First-principles data

[vdW-DF2] rhombohedral Bi2MnTe4 (space group R-3m, No. 166): elastic constant C33 = 28.3 GPa, elastic constant C44 = 11.1 GPa, elastic constant C66 = 13.1 GPa
[revPBE+D3] scheelite-type NaIO4: calculated least direct gap = 2.03 eV
[r²SCAN with its own U and V] rock-salt NiO, after r2SCAN+U structural relaxation: spin moment of Ni = 1.73 μB [lab value: ordered moment = 1.9 μB (for Ni)]
[r2SCAN] Pb3BiV3O12 (space group Cc): formation energy = -2.1 eV/atom
[B3LYP] trigonal Ba3Bi2TeO9 (space group P-3c1, No. 165), r²SCAN-relaxed geometry: calculated least direct gap = 3.74 eV
[HSE06+D3] perovskite KNiF3: elastic constant C33 = 168 GPa, elastic constant C44 = 39.1 GPa, elastic constant C66 = 39.1 GPa
[HSE06+D3] perovskite PrScO3 (remark: of the electrons alone, at long wavelengths): refractive index = 2.07, birefringence = 0.0464 [lab value: PrScO3 (Pnma): refractive index = 2.15 (film, at 400 nm, ellipsometry)]
[PBE] Ca3Al2Si3O12 garnet: electronic permittivity = 3.23
[vdW-DF3-opt2] hcp Ho: lattice constant a = 3.538 Å, lattice constant c = 5.508 Å [lab value: a = 3.577, c = 5.616 Å (α, hcp)]
[RPBE] cubic HgTe (space group F-43m, No. 216): bulk modulus = 28 GPa [lab value: bulk modulus = 43 GPa (zincblende)]
[revTPSS, Reuss's bound, as under hydrostatic pressure] K2Ca(CO3)2 (space group R-3m): bulk modulus = 37 GPa [lab value: bulk modulus = 48.8 GPa (single crystal, 298 K, single-crystal synchrotron XRD in helium to 6 GPa)]
[r²SCANh] α-GeSe (space group Pnma, No. 62), after r2SCAN+rVV10 structural relaxation: calculated band gap = 1.5 eV [lab value: band gap = 1.0 eV (single crystal, optical absorption)]
[revTPSS] marcasite-type FeSe2 (space group Pnnm, No. 58): elastic constant C33 = 246 GPa, elastic constant C44 = 73.1 GPa, elastic constant C66 = 124 GPa
[LAK] CuF (space group F-43m): formation energy = -1.2 eV/atom
[r²SCAN+rVV10, corrected for spin-orbit coupling] orthorhombic PtSi (space group Pnma, No. 62): formation energy = -0.7 eV/atom [lab value: formation enthalpy = -120 kJ/mol (298.15 K)]
[vdW-DF3-opt2] Tl2Te (space group C2/c): lattice constant a = 15.843 Å, lattice constant b = 9.014 Å, lattice constant c = 31.367 Å, cell angle β = 100.45 degrees